Computed values

| Crystal | Space group | Case | Method | Remark | Result | expt. |
|---|---|---|---|---|---|---|
| trigonal SnCdCu2O4 | P-3m1, #164 | +1.5% equibiaxial strain in (0001) | PW91 | - | density of states within about 0.2 eV of the Fermi energy 0.583 states/eV per atom; maximum local spin moment 0.000 μ_B | - |
| rhombohedral PbGePAs | R3m, #160 | - | GLLB-SC | doubtful | m_h* (harmonic average over directions) 0.423 m₀ | - |
| WMoS4 | - | atomically thin sheet | DFT-LDA | - | ionization potential 6.05 eV | - |
| monoclinic WO3 | P2_1/c, #14 | - | revTPSS | - | atomic volume 14.0 A^3/atom | WO3 (P4/nmm): volume 13.83 Å³/atom (diffraction) |
| monoclinic Y2GeSiO7 | Cm, #8 | ε_[001] = +1.5%, uniaxial | DFT (PBE) | - | cell length a 6.956 Å; unit-cell edge length b 9.095 Å; cell parameter along the c axis 4.967 Å; density 4.224 g/cm3; mean NN distance 1.797 Å; distance from silicon to the closest atom in its first coordination shell 1.646 Å | - |
| ilmenite-type ZnSiO3 | R-3, #148 | - | DFT (PBE) | - | calculated energy gap 3.61 eV | - |
| A15 V3Ga | Pm-3n | - | MACE-MPA-0 (machine-learned potential) | - | atomic volume 13.7 A^3/atom | - |
| tetragonal Mn2PdAgAs2 | P-4m2, #115 | - | SevenNet-l3i5 (machine-learned potential) | not the ground state | formation energy per atom -0.08 eV/atom | - |
| rhombohedral ZnCd3S3Se | R3m, #160 | +0.8% equibiaxial strain in (10-10) | Stillinger-Weber (force field) | - | wavenumber of the lowest-lying optical phonon at the Brillouin zone centre (negative if imaginary) 118.8 cm-1 | - |
| C54 TiGe2 | Fddd, #70 | -0.75% equibiaxial strain in (001) | DFT (r2SCAN) | - | distance from Ge to its farthest first-shell neighbor 2.886 Å; (001) out-of-plane strain 0.353 % | - |
| In2GaAlN4 | Aem2 | - | GFN1-xTB (tight binding) | - | energy relative to the I-4 ordering 8.064 meV per atom | - |
| rhombohedral Ni4MgS6 | R-3, #148 | - | MACE-MPA-0 (machine-learned potential) | - | formation energy per atom -0.42 eV/atom | - |